Computed values

- Al2MoO6 (P-31m, No. 162): hybrid DFT (HSE06) computed VBM–CBM gap 2.97 eV
- Ni3P2 (P-4m2, No. 115): HSEsol+SOC computed VBM–CBM gap 0.00 eV
- FeTe (I4/m, No. 87): PBEsol+DMFT computed VBM–CBM gap 0.00 eV
- scheelite-type SrMoO4: hybrid DFT (HSE06) computed VBM–CBM gap 5.40 eV
- MnRhNiAl (Pmmm, No. 47), on the lattice of MnRhNiGa: DFT (PBEsol) computed VBM–CBM gap 0.00 eV
- Cu2V2Se3S3 (Pm, No. 6): PBEsol+DMFT computed VBM–CBM gap 0.00 eV
- Zn2Hg2SSe3 (P3m1, No. 156), +2.4% biaxial strain in the (0001) plane: DFT-LDA computed VBM–CBM gap 0.16 eV
- Sc2Ni6B (Fm-3m, No. 225): hybrid DFT (HSE06) computed VBM–CBM gap 0.00 eV
- MnPt7 (I4/mmm), +1.5% uniaxial strain along [110]: AM05 computed VBM–CBM gap 0.00 eV
- Rb2KAs (P63/mmc, No. 194), +0.5% biaxial strain in the (0001) plane: DFT (r2SCAN) computed VBM–CBM gap 0.31 eV
- Hf3ZrPd4Ge4 (Pm, No. 6), -1% biaxial strain in the (001) plane: hybrid DFT (HSE06) computed VBM–CBM gap 0.00 eV
- Ta3Os (Pm-3n, No. 223), +1.5% uniaxial strain along [110]: hybrid DFT (HSE06) computed VBM–CBM gap 0.00 eV
- Cd5SSeTe3 (R3m): hybrid DFT (HSE06) computed VBM–CBM gap 1.01 eV
- TaTe2 (Pa-3): BEEF-vdW computed VBM–CBM gap 0.00 eV; vs experiment: TaTe2 (C2/m): band gap = 0 eV (metallic, no gap)
- TeO2 (Ima2, No. 46), +3% shear strain between [001] and [100]: hybrid DFT (HSE06) computed VBM–CBM gap 3.90 eV; vs experiment: unstrained TeO2 (amorphous): optical gap = 3.79 eV (UV optical absorption)
- BaInCuS3 (Cmcm): DFT (r2SCAN) computed VBM–CBM gap 0.70 eV
- IrSnTe4 (P2/m): rVV10 computed VBM–CBM gap 0.00 eV
- Ga2GeO5 (C2/c): hybrid DFT (HSE06) computed VBM–CBM gap 3.40 eV
- IrPt2Cu3 (Pmmm, No. 47), on the lattice of CoPt2Cu3: HSE12s computed VBM–CBM gap 0.00 eV
- Al5Sb3Se3 (Pmm2, No. 25), +0.8% uniaxial strain along [010]: DFT (r2SCAN) computed VBM–CBM gap 1.14 eV
- Co2NiCu3Sn2 (Pm, No. 6), +1% uniaxial strain along [001]: DFT (PBEsol) computed VBM–CBM gap 0.00 eV
- MgCr5Se8 (F-43m, No. 216): DFT-LDA computed VBM–CBM gap 0.00 eV
- ZrGeO4 (P21/c): SCAN computed VBM–CBM gap 3.10 eV
- C12H4I4Te2S4 (P-1, No. 2): HISS computed VBM–CBM gap 1.55 eV
- BaPd2S4 (P21/m, No. 11), +1.6% biaxial strain in the (001) plane: GLLB-SC computed VBM–CBM gap 1.71 eV
- Sb4SSe3Te2 (R3m, No. 160): sX-LDA computed VBM–CBM gap 0.54 eV
- Ni6HfGe4 (P-6m2): hybrid DFT (HSE06) computed VBM–CBM gap 0.00 eV
- ScPt5As (P4/mmm, No. 123), on the lattice of YPt5As: hybrid DFT (HSE06) computed VBM–CBM gap 0.00 eV
- orthorhombic RuB2: TPSS computed VBM–CBM gap 0.00 eV; vs experiment: band gap = 0 eV (orthorhombic layered, puckered boron honeycomb, metallic, no gap)
- LaPtIn4Ga2 (P4/mmm, No. 123): r²SCAN-L computed VBM–CBM gap 0.00 eV
- Rb2NaTa3O9 (P-3m1), on the lattice of K2NaTa3O9: DD-PBE0 computed VBM–CBM gap 3.65 eV
- Y2HfN2S2 (I4/mmm): hybrid DFT (HSE06) computed VBM–CBM gap 1.69 eV